- ZrTiSi2 [Pmn21]: LDA (remark: doubtful: it includes the strain energy of another functional's geometry) enthalpy of formation -0.91 eV per atom
- L12 CrNi3: PBEsol net magnetic moment μ 0.53 μ_B/atom
- TiW2CN2 [Cm]: HSEsol N(E) within ~0.2 eV of EF 0.046 states/eV per atom
- AgSiSb [R3m]: PBEsol elastic constant C33 196.5 GPa, elastic constant C44 4.68 GPa, Poisson's ratio (Hill) 0.335
- Al2PAs [R3m], in the Ga2PAs lattice: r²SCAN avg. NN distance rNN 2.386 Å, mean distance between the aluminum site and the 4 closest atoms 2.407 Å
- Ag2HgSiS3Te [Cm]: r²SCAN (remark: without LO-TO splitting) maximum zone-center phonon frequency (no LO-TO splitting) 500 1/cm
- CsKCd2P2 [P-3m1]: TM mean atomic volume 29.2 Å³ per atom
- orthorhombic PtSi [Pnma], +4.5% shear strain between [010] and [100]: HSE06 N(E) within ~0.2 eV of EF 0.183 states/eV per atom, E_strain 5.504 meV/atom, shear stress 2.727 GPa
- Zn2PbSeS3 [Cm]: LDA enthalpy of formation -0.49 eV per atom
- NiSe [Fm-3m]: LDA mean atomic volume 14.3 Å³ per atom; vs measured: NiSe (P63/mmc): volume = 15.51 Å³/atom (diffraction)
- double perovskite LiLa2NbO6, -0.5% isotropic strain within the (001) plane: r²SCAN E_strain 0.332 meV/atom, average in-plane normal stress (+ tensile, − compressive) -0.839 GPa
- B4PAsSb2 [Amm2]: PET-MAD-S 1.6+D3(BJ) (machine-learned potential) (remark: without LO-TO splitting) maximum zone-center phonon frequency (no LO-TO splitting) 730 1/cm